Computed values

Compound; Symmetry; Case; Theory; Result; measured
ordered Si0.2Ge0.8; R-3m; pressurized to 1.5 GPa; GW (G0W0@HSE06); calculated band gap 1.0 eV; Si0.2Ge0.8 (diamond, random alloy, Fd-3m) at ambient pressure: band gap 0.85 eV (300 K)
InFeGaF6; C2; -; PBEsol; largest spin moment on one atom 3.515 μB; -
1T-HfSe2; P-3m1; uniaxially strained by +4.5% along [1-100]; r2SCAN+D3(BJ); "hole mass (harmonic mean over directions) 0.559 m_e; uniaxial stress, positive in tension 5.040 GPa"; -
Sc2Co2Zn; Immm; -; PBEsol; energy of formation -0.4 eV/atom; -